Calculated properties

DFT (PBEsol) gives Mn3CoNi2 (Pmmm) (remark: not the ground state) an average volume per atom of 10.4 Å³/atom. SOGGA predicts that Pb5SnS4Se2 (P-3m1) has an average volume per atom of 25.8 Å³/atom. HSE06 hybrid DFT predicts that Sr3NbSn2O9 (P-3m1) has an average volume per atom of 13.4 Å³/atom. r2SCAN meta-GGA gives MnP-type vanadium(II) sulfide (-0.5% biaxial strain in the (001) plane) an average volume per atom of 13.4 Å³/atom. As measured, unstrained VS (Pnma) has a volume of 14.11 Å³/atom (diffraction).